Calculated properties

compound & space group & system & functional & remark & result & lab value \\
\hline
C-type gadolinium sesquioxide & - & Mo incorporated on the Gd sublattice (site 2 of 2), 1 in 16 & DFT (PBEsol) & - & total spin moment ms of the cell 108 Bohr magnetons; largest local spin magnetic moment μ_spin 6.855 Bohr magnetons & - \\
wurtzite-derived magnesium germanium nitride & - & Mn incorporated on the Mg sublattice, 1 in 8 & r²SCAN+rVV10 & - & total spin moment ms of the cell 5 Bohr magnetons; largest local spin magnetic moment μ_spin 4.116 Bohr magnetons & - \\
Pd13Tl9 & P-3m1 & neutral Pd vacancy (site 4 of 4), 44-atom cell & BEEF-vdW & - & mean density of states in a window of roughly ±0.4 eV centred on EF 0.378 states/eV per atom & - \\
Fe-Rh compound Fe₅Rh₃ & Im-3m & - & DFT (PBEsol) & - & bulk modulus B0 218 GPa & - \\
MgCd₄Se₅ (magnesium cadmium selenide) & Cm & (010) facet, 4.3 Å film & vdW-DF-cx & - & CBM depth below vacuum 3.56 eV & - \\
Ti₂VC₃ (titanium vanadium carbide) & I4/mmm & (100) facet, 9.0 Å film & HSE06 hybrid DFT & - & calculated bandgap energy 0.00 eV & - \\
Mg2Ga5 & I4/mmm & neutral Ga vacancy (8-fold site), 28-atom cell & optPBE-vdW & - & mean density of states in a window of roughly ±0.4 eV centred on EF 0.321 states/eV per atom & - \\
orthorhombic lanthanum vanadium trioxide & - & (100) facet, 5.5 Å film & HSE06 hybrid DFT & not the ground state & magnetization M 0.40 μB per atom & - \\
Al1 As3 Ga5 N3 & P31m & (10-10) facet, 10.7 Å film & DFT (PBEsol) & - & γ_surf -0.10 J/m² & - \\
Ga8 N3 P3 Sb2 & P1 & O incorporated on the N sublattice (site 3 of 3), 1 in 6 & HSE06 hybrid DFT & doubtful: the cell isn't fully relaxed & mean density of states in a window of roughly ±0.4 eV centred on EF 0.074 states/eV per atom & - \\
Ag-Cu-Al compound Ag₂CuAl₂ & R-3m & (0001) facet, 10.7 Å film & HSE06 hybrid DFT & doubtful & electron work function 4.58 eV & - \\
IrWO₅ (iridium tungsten oxide) & Amm2 & N incorporated on the O sublattice (next to 2 Ir and 1 W), 1 in 20 & vdW-DF2 & - & mean density of states in a window of roughly ±0.4 eV centred on EF 0.270 states/eV per atom & - \\
CsLiHgF6 & P312 & - & DFT (PBEsol) & - & ΔHf -1.79 eV/atom & - \\
W-Co compound WCo₅ & P-62m & (10-10) facet, 11.3 Å film & HSE06 hybrid DFT & doubtful: the cells may be in different spin or electronic states, so their differences needn't come from the stated change & magnetization M 1.41 μB per atom & - \\
BaPdIn & C2/m & - & r2SCAN meta-GGA & - & a-axis length 12.63 angstrom; lattice constant b 4.738 angstrom; cell length c 5.976 angstrom; density 6.761 g cm⁻³; avg. NN distance rNN 2.825 angstrom; conventional-cell β 100.0 deg & - \\
Y8C3NS4 & R-3m & Te substituting for S (site 2 of 2), 1 in 8 & rVV10 & doubtful: it includes the strain energy of another functional's geometry & energy of substitution 2.81 eV & - \\
Zn4SnPbGe2As8 & C2 & - & DFT (PBEsol) & - & mixing energy relative to Zn₂SnGeAs₄ and Zn₂PbGeAs₄ in the I-4 structure 0.583 meV atom⁻¹ & - \\
LiMnF₄ (lithium manganese fluoride) & P2₁/c & - & DFT (PBEsol) & - & mean atomic volume 11.0 Å³ per atom & - \\
Sr₂MgAu₄Ge₃ (strontium magnesium gold germanide) & C222 & Ga incorporated on the Ge sublattice (4-fold site), 1 in 9 & r²SCAN+D3(BJ) & - & mean density of states in a window of roughly ±0.4 eV centred on EF 0.406 states/eV per atom & - \\
Ba₃In₂Ge₂ (barium indium germanide) & Immm & (100) facet, 4.5 Å film & r2SCAN meta-GGA & - & avg. NN distance rNN 2.979 angstrom; film thickness measured between the outermost atomic centers 3.921 angstrom; minimum nearest-neighbour distance 2.588 angstrom & - \\
Ba₅Sb₄ (barium antimonide) & Cmce & - & HSE06 hybrid DFT & - & a-axis length 17.93 angstrom; lattice constant b 9.092 angstrom; cell length c 9.136 angstrom; density 5.235 g cm⁻³; avg. NN distance rNN 3.362 angstrom; minimum nearest-neighbour distance 2.887 angstrom & a = 17.749, b = 9.021, c = 9.059 Å (database entry's cell, on the paper's own axes); Ba5Sb4 (Gd5Si4 type, Pnma): density = 5.37 g/cm³ (X-ray density, X-ray diffraction) \\
Co-Pd-Al compound CoPd₄Al₅ & P4/mmm & (110) facet, 6.3 Å film & DFT (PBEsol) & - & magnetization M 0.02 μB per atom & - \\
GaAl2In2BP6 & Cm & - & GFN1-xTB (tight binding) & - & mean atomic volume 21.2 Å³ per atom & - \\
MgMnSi (magnesium manganese silicide) & P4/nmm & (100) facet, 7.6 Å film & HSEsol & doubtful: the result may owe much to the strain of another method's geometry & magnetization M 1.24 μB per atom & - \\